First-principles data

Within MS-B86bl, the Mg-Ta-Au compound MgTaAu2 in Pmmm is found to have a density of states within about 0.2 eV of the Fermi energy of 0.552 states/eV per atom and a mean carrier speed at the Fermi energy of 6.755 10⁵ m/s.
CaSnSeO6 in P312 was studied in r2SCAN, where its electron effective mass equals 0.48 m_e.
Within r2SCAN, SnWO5 in Cm is found to have an enthalpy of formation of -1.96 eV per atom.
Within HSE06, ZnAl2Se4 in P-42m (+1.5% uniaxial strain along [110]) is found to have a calculated E_gap of 2.95 eV. In experiments on unstrained ZnAl2Se4 (I-4), the band gap is 3.52 eV (13 K, optical energy gap).
2H-WSe2 in P63/mmc was studied in r2SCAN+D3(BJ), where its volume per atom equals 20.5 A^3/atom. In the lab, it shows a volume of 20.15 Å³/atom (diffraction).
Within r2SCAN+SOC, niobium chromium carbide (NbCr2C2) in R-3m is found to have a density of states within about 0.2 eV of the Fermi energy of 0.901 states/eV per atom.
Within PBEsol, cadmium tin bismuth arsenide (Cd2Sn2BiAs3) in C2 is found to have a bulk modulus of 47 GPa.
potassium barium tin iodide (K2BaSnI6) in R3 was studied in MACE-MPA-0 (machine-learned potential), where its volume per atom equals 50.6 A^3/atom.
CuRh2Al4 in Cmmm was studied in PBEsol, where its bulk modulus equals 157 GPa.
the Mo-W-Al compound Mo2WAl in Fm-3m was studied in LDA (VWN), where its density of states within about 0.2 eV of the Fermi energy equals 0.863 states/eV per atom and its mean carrier speed at the Fermi energy equals 4.324 10⁵ m/s.
Within PET-OMat-S (machine-learned potential), SnGe3Si2N8 in R3m is found to have a lowest optical-branch frequency at the BZ center (negative for an imaginary mode) of 141.4 cm-1, an average κL at 300 K of 17.59 W m-1 K-1, a 300 K lattice thermal conductivity (LTC) transverse to the c axis of 16.21 W m-1 K-1, a c-axis lattice thermal conductivity at 300 K of 20.34 W m-1 K-1 and an isotopically pure lattice thermal conductivity κ_pure at 300 K, averaged over x, y and z of 18.48 W m-1 K-1.
Within r2SCAN, PbSiCSn in R3m is found to have a volume per atom of 22.4 A^3/atom.